Simulation summary

Mg4ScSe5 (space group I4/mmm) by PET-OMAD-S (machine-learned potential) -> ΔE<sub>f</sub> -1.34 eV/atom
C<sub>13</sub>H<sub>6</sub>Cl<sub>2</sub>N<sub>3</sub>O<sub>2</sub> (space group P2<sub>1</sub>/c), (001)-plane biaxial strain: -4.5% by HSE06+D3 -> volume 11.5 A^3/atom [experimental value: unstrained C13H6Cl2N3O2 (P21/c): volume = 12.42 Å³/atom (293 K, diffraction)]
Sn<sub>3</sub>S<sub>2</sub>Te<sub>4</sub> (space group P3m1), +3% axial strain in the [11-20] direction by rev-vdW-DF2 -> mean density of states in a window of roughly ±0.2 eV centred on E<sub>F</sub> 0.435 states/eV per atom, uniaxial stress (tension positive) 0.867 GPa
NiPbH6 (space group R-3m), -1.2% biaxial strain in the (10-10) plane by TPSSh -> theoretical E<sub>g</sub> 3.07 eV